Simulation summary

Task: estimate the PBE0 result for Cd2InGa3S8 in C2.
Answer: calculated VBM–CBM gap 2.86 eV

Task: estimate the PW91 result for Ge2Sn3SiN8 in Cm.
Answer: calculated VBM–CBM gap 0.39 eV

Task: estimate the HSE06@PBE result for the (112̄0) ordered Ca₀.₅Ba₀.₅S surface in R3̄m (6.3 Å thin film).
Answer: calculated VBM–CBM gap 2.51 eV

Task: estimate the WC result for rock-salt SiC in Fm-3m.
Answer: calculated VBM–CBM gap 0.00 eV
Experimentally, SiC (8H, P63mc) has a band gap of 2.86 eV (indirect, exciton gap).

Q: What does HSE06@PBE give for ordered Mg₀.₅Zn₀.₅O in Pmn2₁?
A: The calculated VBM–CBM gap is 3.53 eV.
Experimentally, Mg0.5Zn0.5O (alloy, P63mc) has a band gap of 4.5 eV (film).

Q: What does HSE06 hybrid DFT give for a two-dimensional structure of SnO?
A: The calculated VBM–CBM gap is 3.94 eV.

Task: estimate the AM05 result for TiV2NbSi4 in Pmm2.
Answer: calculated VBM–CBM gap 0.00 eV

Task: estimate the DFT (PBEsol) result for the (112̄0) ordered Ga₀.₅Al₀.₅As₀.₅Sb₀.₅ surface in R3m (10.5 Å thin film).
Answer: calculated VBM–CBM gap 0.47 eV

Task: estimate the HSE06@PBE result for ilmenite-type SnMgO₃ in R3̄.
Answer: calculated VBM–CBM gap 4.39 eV
In the lab, SnMgO3 (phase not stated) shows an optical gap of 3.38 eV (film, direct allowed, spray-deposited from 1:1 Mg:Sn solution, annealed at 500 C, Tauc plot).

Q: What does PBE+D3(BJ) give for a two-dimensional structure of GaCuBr₄ in P2/m (1L)?
A: The calculated VBM–CBM gap is 0.44 eV.

Task: estimate the DFT (PBEsol) result for ScTiB4 in Immm.
Answer: calculated VBM–CBM gap 0.00 eV

Q: What does TPSS give for zinc-blende GeC in F-43m?
A: The calculated VBM–CBM gap is 1.53 eV.

Task: estimate the PBE+D3(BJ) result for β-PbO in Pbcm.
Answer: calculated VBM–CBM gap 1.99 eV
When it is measured, the band gap is 2.5 eV (orthorhombic beta).

Task: estimate the GLLB-SC result for the (010) surface of GeSi2N4 in P21/m (5.9 Å film).
Answer: calculated VBM–CBM gap 3.51 eV

Task: estimate the DFT (PBE) result for AlInGa6Sb8 in F-43m.
Answer: calculated VBM–CBM gap 0.00 eV

Task: estimate the HSE06@PBE result for PbSnZr₂Sr₄O₁₂ in P4/m.
Answer: calculated VBM–CBM gap 3.16 eV

Q: What does HSE06@PBE give for a two-dimensional structure of orthorhombic GeSe (2-layer)?
A: The calculated VBM–CBM gap is 1.41 eV.
Experimentally, GeSe (Pnma) has a band gap of 1.26 eV (nanostructure, 4 layers, diffuse reflectance).

Q: What does HSE03 give for the (010) γ-AlH₃ surface (3.7 Å thin film)?
A: The calculated VBM–CBM gap is 4.12 eV.
Experiment gives bulk AlH3 (R-3c) an optical gap of 3.72 eV (powder, UV-vis diffuse reflectance absorption edge).

Task: estimate the rev-vdW-DF2 result for ordered Sn₀.₅Ge₀.₅Se₀.₅Te₀.₅ in Pmc2₁.
Answer: calculated VBM–CBM gap 0.51 eV

Q: What does HSE06@PBE give for Si2Se3S in C2?
A: The calculated VBM–CBM gap is 3.26 eV.

Task: estimate the DFT (PBEsol) result for the (112̄0) NbCuO₃ surface in R3̄c (7.7 Å thin film).
Answer: calculated VBM–CBM gap 0.95 eV
As measured, bulk NbCuO3 (C2/m) has an optical gap of 2.0 eV (at an unstated temperature).

Q: What does HSE06 hybrid DFT give for ScYSi₂O₇ in C2?
A: The calculated VBM–CBM gap is 6.77 eV.

Q: What does r2SCAN+D3(BJ) give for a two-dimensional structure of HfSSe in P2₁/m (2-layer)?
A: The calculated VBM–CBM gap is 1.14 eV.

Task: estimate the DFT-LDA result for a two-dimensional structure of ZnSnS₂ in R3m (4-layer).
Answer: calculated VBM–CBM gap 0.21 eV